Computed values

Formula & Space group & System & measured & Method & Remark & Result \\
\hline
Fe2 Mn8 V9 & R-3m & - & - & r²SCAN & - & formation enthalpy -0.20 eV atom⁻¹ \\
Au2 Cu1 Hg2(021) surface & Cmmm & - & - & r²SCAN & perhaps lowered by a distortion & E_surf 0.64 J m-2 \\
Sb3 Ti2 Zn1(001) surface & P-4m2 & slab: large & - & BEEF-vdW, on RPBE's structures & - & adsorption energy ΔE_H calculated with the BEEF-vdW functional 0.15 eV; CH3 adsorption energy (BEEF-vdW) 0.66 eV; BEEF-vdW adsorption energy difference E_ads(H) − E_ads(CH3) -0.51 eV \\
Sr3BeO4 & Pbcm & - & - & r2SCAN+rVV10 & - & net magnetization 0.00 μB per atom \\
Hf2 N10 Zr7(0001) surface & R-3m & - & - & r²SCAN & - & work function φ 5.75 eV \\
pyrite-type IrTe2 & - & - & IrTe2 (C2): volume = 23.77 Å³/atom (100 K, diffraction) & r²SCAN & - & volume 22.9 Å³ per atom \\
OsSiS & Pmn21 & - & - & r2SCAN+rVV10 & - & shear modulus 142 GPa; modulus of elasticity in tension 342 GPa \\
Se1 Te1 W1 & Pnnm & - & - & r²SCAN & - & formation enthalpy -0.34 eV atom⁻¹ \\
Ta4AlC3 & P63/mmc & - & - & r²SCAN & - & formation enthalpy -0.65 eV atom⁻¹ \\
Bi1 In1 O6 Sn4 Zn6(100) surface & Pm & - & - & RPBE & relaxed again to an a axis 7% longer than its try's & RPBE-calculated adsorption energy E_ads for OH 0.69 eV \\
Au4 Ba1 In4(210) surface & P42/nmc & - & - & r²SCAN & - & work function φ 3.88 eV \\
Gd3Al5O12 & Ia-3d & - & - & PBEsol ΔSCF, scaled to measurement & - & energy of the first 4f→5d absorption band of Ce³⁺ 2.58 eV; photon energy of Ce(III) 5d-4f luminescence 2.29 eV \\
Cd16 Ge8 In1 P31 Si8 & P1 & - & - & r2SCANh & - & net magnetization 0.00 μB per atom \\
Bi5 Ir3 Mo12 O48 & P1 & - & - & r²SCAN & - & volume 18.9 Å³ per atom \\
Sr3Al2N4 & Pnna & - & Sr3Al2N4 (orthorhombic): density = 4.38 g/cm³ (single crystal, calculated from lattice parameters) & r2SCAN+rVV10 & - & mass density 4.44 g/cm3; ΔE vs. competing phases -30 meV per atom; cohesive energy Ec 4.88 eV atom⁻¹ \\
As1 Ca1 Sc2 Si1 Y1 & P4/nmm & - & - & r²SCAN & - & bulk elastic modulus 68 GPa \\
Ge2 Se3 & P-31m & - & Ge2 Se3 (amorphous): optical gap = 1.8 eV & HSE & - & calculated smallest valence-to-conduction band separation at the same k-point 2.50 eV; bandgap calculated with spin–orbit coupling (SOC) 2.41 eV; mass density 3.88 g/cm3; ΔE vs. competing phases 10 meV per atom \\
Mg3 O8 Os2 & C2/m & - & - & r²SCAN & - & bulk elastic modulus 141 GPa \\
BaAlSiO4F & P21/c & - & - & HSE & - & calculated smallest valence-to-conduction band separation at the same k-point 6.43 eV \\
Co3 Pt4 Si1 & Cmmm & - & - & r²SCAN & - & mass density 14.75 g/cm3; ΔE vs. competing phases 86 meV per atom; cohesive energy Ec 5.48 eV atom⁻¹; total DOS at the Fermi energy 0.54 per eV per atom \\
Mo5 Re1 Si2(001) surface & P4mm & slab: large & - & r²SCAN & - & H2O adsorption energy using the regularized-restored SCAN (r²SCAN) functional -0.52 eV; NH3 adsorption energy using the regularized-restored SCAN (r²SCAN) functional -1.05 eV; r2SCAN adsorption energy difference (H2O minus NH3) 0.53 eV \\
LuCuO3 & Cmcm & - & - & r2SCAN+U+rVV10 & - & mass density 8.42 g/cm3; total DOS at the Fermi energy 0.356 per eV per atom \\
Hf2 O3 S1 & P4/nmm & - & - & r2SCAN+rVV10 & - & mass density 10.04 g/cm3; ΔE vs. competing phases 51 meV per atom; cohesive energy Ec 7.47 eV atom⁻¹ \\
Li1 Na2 Sb1 & F-43m & hydrogen interstitial & - & the study of a defect (r2SCAN+rVV10, against HSE06's band edges, with one trapped carrier's self-interaction removed) & - & defect formation energy E_f (EF at midgap, most favorable chemical potentials) 1.61 eV \\
Hf3 Mg2 Na1 & P-6m2 & - & - & r2SCAN+rVV10 & - & formation enthalpy 0.10 eV atom⁻¹ \\
Ag15 Cd8 Cu1 Ge8 Se32(101) surface & P1 & - & - & r²SCAN & - & E_surf 0.34 J m-2 \\
Sr3Ge2As4 & P2/m & - & - & r²SCAN & - & net magnetization 0.00 μB per atom \\
Bi4 Cu1 Mg2 Ni1 Sm2(11-20) surface & P3m1 & - & - & r²SCAN & on (11−20) & energy barrier for dissociating gaseous H2 on the surface (r²SCAN) 0 eV \\
Hf1 Ni2 Zr2 & C2/m & - & - & r²SCAN & - & shear modulus 36 GPa; modulus of elasticity in tension 98 GPa \\
C2 Hf3 Hg2 & R-3m & - & - & SCAN & - & formation enthalpy -0.73 eV atom⁻¹ \\
Co1 Zn1 & I41/amd & - & - & r²SCAN & - & bulk elastic modulus 146 GPa \\
B2 La1 Lu1 O6 & P21/c & - & - & a calculation of Ce³⁺'s light (r2SCAN+U ΔSCF and a learned potential's force constants) & - & width of each of the two Ce³⁺ emission bands at 300 K 269 meV \\